Computed values

When AuInGeSe2S2 [C2, monoclinic] is calculated with hybrid DFT (HSE06), the electron effective mass m* is 0.17 m_0.

When ordered Sr0.25Ca0.75O [Pm-3m, cubic] is calculated with hybrid DFT (HSE06), the mean atomic volume is 15 Å^3/atom.

We ran PET-OMat-S (machine-learned potential) on ZrNbPt12Sb2 [I4/mmm] and found that its mean atomic volume is 17 Å^3/atom.

When CdI2-type silicon disulfide [P-3m1, trigonal] is calculated with HSE06+D3(BJ), the calculated lowest direct band-gap energy E_dir is 2.858 eV.

We ran DFT (LDA) on LiO2Br [P4_2/ncm, tetragonal] (-2.4% (001) biaxial strain) (remark: doubtful: it relaxed to a cell whose proportions differ from the given one's by over 8%) and found that its calculated lowest direct band-gap energy E_dir is 0.840 eV.

When Ni2CoCuIn8 [P422, tetragonal] (lattice fixed to that of Ni2AgCuIn8) is calculated with PET-OMat-S (machine-learned potential), the K0 is 39 GPa.

We ran hybrid DFT (HSE06) on CuInNiSn2 [P3m1, trigonal] and found that its calculated Eg is 0.0 eV.

When SeOH2 [Pca2_1, orthorhombic] is calculated with HSE06+D3, the electron effective mass m* is 0.53 m_0.

We ran DFT (r2SCAN) on Ag7Ga2 [P-3m1, trigonal] (ε_[0001] = -1%, uniaxial) and found that its mean atomic volume is 17 Å^3/atom.

We ran r2SCAN+D3(BJ) on MnNbS4 [P2/m, monoclinic] (lattice fixed to that of NbWS4) and found that its mean nearest-neighbour distance is 2.363 Å and its mean bond length between the Mn site and its 6 nearest neighbours is 2.350 Å.

When WZn12 [Im-3, cubic] is calculated with DFT-PBEsol, the lowest zone-center optical phonon frequency (negative if imaginary) is 39.63 cm^-1.

When Li2YbYF8 [I-4, tetragonal] is calculated with SevenNet-0 (machine-learned potential), the formation energy per atom is -3.4 eV atom⁻¹.

We ran HLE17 on YTaN2O [P4mm] (at 10 GPa) and found that its calculated lowest direct band-gap energy E_dir is 1.456 eV. As measured, YTaN2O (alloy, Pnma) at ambient pressure has a band gap of 2.1 eV (diffuse reflectance).

We ran DFT (r2SCAN) on Ga4Al3P3Sb4 [R3m, rhombohedral] (+1.6% (0001) biaxial strain) and found that its calculated Eg is 0.0 eV.

We ran r2SCAN+D3(BJ) on C16H4F6P2S2 [P-1, triclinic] and found that its calculated lowest direct band-gap energy E_dir is 1.846 eV.

When D019 WCo3 [P6_3/mmc, hexagonal] (spin polarization neglected) is calculated with DFT (r2SCAN), the average DOS within approximately ±0.2 eV of the Fermi level is 0.972 states/eV per atom.